Simulation summary

DFT (LDA) run on Na3ZnF6 (R3, no. 146), with the lattice vectors of Na3HgF6 (remark: doubtful: the average over energy may be far from the value at the Fermi level itself, and can even change the other way) finished: density of states within about 0.2 eV of the Fermi energy = 1.044 states/eV per atom
SCAN+rVV10 run on open-framework Si (Si24), (010) biaxial strain, ε = +0.5% finished: strain energy = 0.585 meV/atom, mean biaxial stress (tension positive) = 0.927 GPa
HISS+SOC run on ordered ZnSn0.5Si0.5Sb0.5As1.5 (P1, no. 1) (remark: doubtful) finished: electron band mass = 0.17 m_e
hybrid DFT (HSE06) run on Sc2AsPO6 (R3m) finished: computed energy gap = 4.98 eV
r2SCAN+SOC run on AuLi3 (Pm-3m, no. 221) finished: density of states within about 0.2 eV of the Fermi energy = 0.318 states/eV per atom
PET-MAD-S 1.6 (machine-learned potential) run on CaZn3SSe3 (P3m1, no. 156) finished: E_f = -1.10 eV per atom
DFT (PBEsol) run on full-Heusler MnCo2Sn, (001) biaxial strain, ε = +1.5% finished: average volume per atom = 13.0 Å³/atom [experimental value: unstrained MnCo2Sn (Fm-3m): volume = 13.57 Å³/atom (diffraction)]
Stillinger-Weber (force field) run on Zn4Se3Te (Cm) finished: isotropic shear modulus μ (Hill approximation) = 33.15 GPa, polycrystalline Young's modulus (Hill) = 86.59 GPa, max. Γ phonon freq. (computed cell) = 324.2 1/cm, νH = 0.306, polycrystalline P-wave velocity = 4.713 km/s, polycrystalline shear wave velocity = 2.491 km/s